Simulation summary

crystal & space group & system & theory & remark & index of refraction (n) & birefringence magnitude & experiment \\
\hline
Ga$_{2}$BaGe$_{2}$O$_{8}$ & P2$_{1}$/c, monoclinic & - & r2SCANh & of the electrons alone, at long wavelengths & 1.67 & 0.0205 & - \\
tetragonal MgF$_{2}$ & - & - & B3LYP & of the electrons alone, at long wavelengths & 1.38 & 0.0126 & refractive index 1.38 (at 500 nm), size of the birefringence 0.012 (single crystal, green light, optically positive) \\
spinel ZnGa2O4 & Fd-3m & - & PBE+D3 & of the electrons alone, at long wavelengths & 2.06 & 0.000 & refractive index 1.948 (spinel, single crystal, at 600 nm, ellipsometry) \\
perovskite FeDyO$_{3}$ & - & on the r2SCAN+D4 structure & HSE06 & on the structure from r²SCAN+D4, of the electrons alone, at long wavelengths & 2.23 & 0.0512 & size of the birefringence 0.034 (orthorhombic perovskite, at 633 nm) \\
wolframite-type MgMoO4 & P2/c & - & BLYP & of the electrons alone, at long wavelengths & 2.17 & 0.288 & MgMoO4 (C2/m): refractive index 1.83 (powder, at 589 nm, middle principal value, grain immersion in white light) \\
aragonite CaCO$_{3}$ & - & - & HSE06+D3 & of the electrons alone, at long wavelengths & 1.64 & 0.149 & refractive index 1.633 (aragonite, single crystal, at 589 nm, mean of principal indices), size of the birefringence 0.155 (aragonite, at 589 nm) \\
Ta$_{2}$ZnO$_{6}$ & P4$_{2}$/mnm, tetragonal & - & PBE+D3 & of the electrons alone, at long wavelengths & 2.36 & 0.0792 & - \\
FeCaSi$_{2}$O$_{6}$ & C2/c, monoclinic & - & PBE0 & of the electrons alone, at long wavelengths & 1.73 & 0.0284 & refractive index 1.71 (hedenbergite, at 589 nm, single value), size of the birefringence 0.027 (hedenbergite, at 589 nm) \\
CaF2 & Fm-3m & - & r2SCANh & of the electrons alone, at long wavelengths & 1.46 & 0.000 & refractive index 1.43 (fluorite, at 1000 nm); CaF2 (Fm-3m): size of the birefringence 0.0025 (evaporated film, from columnar microstructure, optic axis normal to film) \\
MnNb2O6 & Pbcn & - & PBE & of the electrons alone, at long wavelengths & 2.64 & 0.156 & - \\
double perovskite Ba2MgWO6 & Fm-3m & - & r2SCANh & of the electrons alone, at long wavelengths & 2.02 & 0.000 & - \\
alpha-TeO$_{2}$ & P4$_{1}$2$_{1}$2, tetragonal & - & HSE06+D3 & of the electrons alone, at long wavelengths & 2.20 & 0.134 & refractive index 2.35, size of the birefringence 0.16 (paratellurite, single crystal, at 589 nm) \\
cubic ZrBaO$_{3}$ & - & - & LDA & of the electrons alone, at long wavelengths & 2.22 & 0.000 & - \\
Ti$_{5}$Sr$_{2}$Ba$_{3}$O$_{15}$ & C2/m, monoclinic & - & PBEsol & of the electrons alone, at long wavelengths & 2.56 & 0.00326 & Ba0.6Sr0.4TiO3 (alloy, Pm-3m): refractive index 2.25 (film, at 800 nm, Mn-doped) \\
SmNbO4 & C2/c & - & HSE06+D3 & of the electrons alone, at long wavelengths & 2.07 & 0.102 & - \\
CuSO4 & Pnma & - & PBE & of the electrons alone, at long wavelengths & 2.66 & 0.402 & refractive index 1.733 (at 589 nm, 298 K) \\
CdIn2S4 & Fd-3m & - & PBE+D3 & of the electrons alone, at long wavelengths & 2.67 & 0.000 & refractive index 2.55 \\
CdCl2-type NiCl$_{2}$ & - & on the r2SCAN+D4 structure & HSE06 & on the structure from r²SCAN+D4, of the electrons alone, at long wavelengths & 1.89 & 0.237 & - \\
phenacite-type MoLi$_{2}$O$_{4}$ & - & - & revPBE+D3 & of the electrons alone, at long wavelengths & 1.69 & 0.00416 & - \\
ZrTe$_{3}$O$_{8}$ & Ia$\bar{3}$, cubic & - & PBEsol & of the electrons alone, at long wavelengths & 2.22 & 0.000 & - \\
rutile SnO$_{2}$ & P4$_{2}$/mnm, tetragonal & - & revPBE+D3 & of the electrons alone, at long wavelengths & 2.16 & 0.0719 & refractive index 2 (rutile, approximate), size of the birefringence 0.1 (cassiterite, single crystal, natural gem) \\
SrN$_{6}$ & Fddd, orthorhombic & - & r2SCAN+D3 & of the electrons alone, at long wavelengths & 1.69 & 0.365 & - \\
rock-salt RbCl & Fm-3m & - & revPBE & of the electrons alone, at long wavelengths & 1.47 & 0.000 & refractive index 1.465 (at 10000 nm) \\
spinel MoNa$_{2}$O$_{4}$ & - & - & r2SCAN0 & of the electrons alone, at long wavelengths & 1.64 & 0.000 & refractive index 1.714 (powder, at 589 nm, grain immersion) \\
CuN$_{3}$ & I4$_{1}$/a, tetragonal & - & BLYP & of the electrons alone, at long wavelengths & 1.32 & 0.529 & - \\
Ca3ZrSi2O9 & P21/c & - & HSE06 & of the electrons alone, at long wavelengths & 1.72 & 0.0269 & refractive index 1.67 (baghdadite, single crystal, at 589 nm, greatest principal value, natural, about 11% Ti on Zr site) \\
c-BN & - & - & PBEsol & of the electrons alone, at long wavelengths & 2.15 & 0.000 & refractive index 2.12 (cubic); BN (hexagonal layered (hBN), P63/mmc): size of the birefringence 0.9 (single crystal, at 250 nm, optically negative, imaging spectroscopic ellipsometry) \\
corundum-type Ta$_{2}$Mg$_{4}$O$_{9}$ & P$\bar{3}$c1, trigonal & - & r2SCAN+D3 & of the electrons alone, at long wavelengths & 1.90 & 0.0202 & - \\
spinel CdCr2S4 & Fd-3m & - & PBEsol & of the electrons alone, at long wavelengths & 3.31 & 0.000 & refractive index 2.84 (spinel, at 10000 nm, 298 K, ellipsometry) \\
strontiofluorite (SrF$_{2}$) & - & - & revPBE & of the electrons alone, at long wavelengths & 1.47 & 0.000 & refractive index 1.4316 (at 1319 nm) \\
W$_{2}$Na$_{2}$O$_{7}$ & Cmce, orthorhombic & on the r2SCAN+rVV10 structure & r2SCAN & of the electrons alone, at long wavelengths & 1.77 & 0.200 & - \\
celestine (SrSO$_{4}$) & Pnma, orthorhombic & - & PBE0 & of the electrons alone, at long wavelengths & 1.61 & 0.00907 & refractive index 1.6237 (celestite, at 589 nm, anisotropic crystal), size of the birefringence 0.009 (celestite, single crystal, at 589 nm) \\